Computed values

formula & symmetry & theory & result & experiment \\
\hline
CsBaPdS7 & Cm & r2SCAN+rVV10 & density 3.73 g/cm³; energy above competing phases 61 meV/atom; cohesive energy 3.74 eV/atom & - \\
orthorhombic Be2CoSc2 & Immm, No. 71 & r2SCAN meta-GGA & density 3.92 g/cm³; energy above competing phases 34 meV/atom; cohesive energy 4.26 eV/atom; states at Fermi level 0.57 per eV per atom & - \\
orthorhombic Sc2LiNaO4 & Pmma, No. 51 & HSE06 hybrid DFT & theoretical band gap 5.52 eV & - \\
tetragonal AlIrRhFe2 & I4mm, No. 107 & r2SCAN meta-GGA & energy of formation -0.55 eV/atom & - \\
triclinic TaO2Br2 & P-1, No. 2 & r2SCAN+rVV10 & volume 20.1 Å³/atom & - \\
LaB2C2 & P4/mbm & r2SCAN+rVV10 & bulk modulus 172 GPa & - \\
orthorhombic MnKHO & I2_12_12_1, No. 24 & HSE06 hybrid DFT & theoretical band gap 3.47 eV & - \\
hexagonal PtLaSi & P-6m2, No. 187 & r2SCAN meta-GGA & net moment 0.00 μB/atom & - \\
MnCr2S4 & P63mc & HSE06 hybrid DFT & density 3.73 g/cm³ & - \\
CoB2O3F2 & Cmc21 & r2SCAN+rVV10 & theoretical band gap 1.94 eV & - \\
chalcopyrite copper indium telluride & - & HSEsol & theoretical least direct gap 1.05 eV; density 6.12 g/cm³; energy above competing phases -65 meV/atom & band gap = 0.95 eV, density = 6.1 g/cm³ (chalcopyrite) \\
monoclinic CoGeF8 & P2_1/c, No. 14 & r2SCAN+U & swelling on filling with Li 6.7 %; mean voltage on filling with Li 6.01 V; mean binding energy of Li in the voids 6.01 eV per atom; Li atoms taken up per formula unit 2; energy above rivals once filled with Li 53 meV per atom & - \\